AsInNV (P3m1, no. 156) | LDA (remark: doubtful) | ΔH_f -0.3 eV per atom
Al2SeS (P-6m2), on the lattice of Ga2SeS | PBE+D3(BJ) | elastic stiffness constant C33 46.34 GPa | elastic stiffness constant C44 11.73 GPa | Voigt-Reuss-Hill Poisson ratio ν_VRH 0.248
pyrophanite (MnO3Ti) (R-3, no. 148) | PBE (remark: not the ground state) | V/N 11 Å^3/atom; vs measured: volume = 10.89 Å³/atom (diffraction)
Ag3SnP7 (P21/m), +2% biaxial strain in the (001) plane | r²SCAN | longest Sn–neighbour distance in the first coordination sphere 2.880 Å | relative change in the (001) interplanar spacing -0.842 %